Computed values

1. Al5CuCo4 in R-3m: EAM (force field) volume per atom 13.2 Å³ per atom
2. cubic scandium fluoride: PBEsol a 4.026 Å, density ρ 2.593 g cm⁻³, mean nearest-neighbour (NN) spacing 2.013 Å, shortest Sc nearest-neighbour distance 2.013 Å, maximum distance from Sc to its first-shell neighbors 2.013 Å; vs experiment: a = 4.016 Å (single crystal, 300 K, synchrotron X-ray diffraction), density = 2.53 g/cm³ (293 K)
3. In2V3TiC2 in P3m1: AM05 density of states N(E) averaged over approximately E_F ± 0.2 eV 0.626 states/eV per atom
4. AlInCoSe4 in I-4: HSE06 ΔH_f -0.84 eV atom⁻¹